First-principles data

compound; space group; system; functional; remark; highest zone-center phonon [cm⁻¹]; observed
TiO2; C2/m; -; r²SCAN; without LO-TO splitting; 805; TiO2 (rutile, P42/mnm): highest zone-centre phonon 826 cm⁻¹ (Raman)
C2H2O4; P21/c; at 1 GPa; HSE06+D3(BJ); without LO-TO splitting; 2994; -
Zr2NbCo2; Immm; +3.6% biaxial strain in the (001) plane; MACE-MPA-0 (machine-learned potential); without LO-TO splitting; 203; -
tetragonal Cs2PbCl4Br2; I4/mmm; -; PET-MAD-S 1.6 (machine-learned potential); without LO-TO splitting; 252; -
rhombohedral CdZn4Se2Te3; R3m; +2% axial strain in the [1-100] direction; HSE; without LO-TO splitting; 222; -
rhombohedral Sc2CuAl3; R-3m; -; MACE-MPA-0 (machine-learned potential); without LO-TO splitting; 411; -
monoclinic Ca3IrC4; C2/m; -; HSE; without LO-TO splitting; 1742; -
GaSnO2; R-3m; -; SevenNet-0 (machine-learned potential); without LO-TO splitting; 519; -
cubic MgInGa4S8; F-43m; -2% axial strain in the [111] direction; r²SCAN; without LO-TO splitting; 386; -
VTiSn2C4; P3m1; -; GGA-PBEsol; without LO-TO splitting; 699; -
orthorhombic GaAl2B2N5; Imm2; -; PET-OMAD-S (machine-learned potential); without LO-TO splitting; 982; -
orthorhombic ZrRhNiCu; Pmmm; -; HSE; without LO-TO splitting; 237; -